First-principles data

compound & space group & theory & volume [Å³ per atom] & lab value \\
\hline
TlDy & Pm$\bar{3}$m, No. 221 & r2SCAN meta-GGA & 26.7 & volume = 26.22 Å³/atom (diffraction) \\
TaSnSe$_2$ & P$\bar{6}$m2, No. 187 & r²SCAN+rVV10 & 23.3 & - \\